{"formula": "Zn2SSe", "sg": "P-4m2", "xc": "r2SCAN+D3(BJ)", "volume [Å³ per atom]": 20.8}
{"formula": "MoSTe", "sg": "R3m", "case": "at 2 GPa", "xc": "PBE+D3(BJ)", "volume [Å³ per atom]": 19.5}
{"formula": "CdCl2 (cadmium(II) chloride)", "sg": "No. 186", "xc": "PET-MAD-S 1.6+D3(BJ) (machine-learned potential)", "volume [Å³ per atom]": 24.7, "measured": "CdCl2 (R-3m): volume 24.94 Å³/atom (diffraction)"}
{"formula": "Co1 Fe2", "sg": "No. 69", "xc": "MEAM (force field)", "volume [Å³ per atom]": 11.5}
{"formula": "LuYCo4", "sg": "F-43m", "case": "-2% uniaxial strain along [110]", "xc": "PET-OMat-S (machine-learned potential)", "volume [Å³ per atom]": 14.9}
{"formula": "FeS", "sg": "P4/nmm", "xc": "rev-vdW-DF2", "volume [Å³ per atom]": 15.8, "measured": "volume 16.98 Å³/atom (diffraction)"}
{"formula": "Ag3 Ni3 Sn2", "sg": "No. 25", "xc": "PBEsol", "volume [Å³ per atom]": 15.2}
{"formula": "ordered CdS0.4Se0.2Te0.4", "sg": "No. 160", "case": "(0001) in-plane biaxial strain of -1%", "xc": "PBEsol", "volume [Å³ per atom]": 28.7}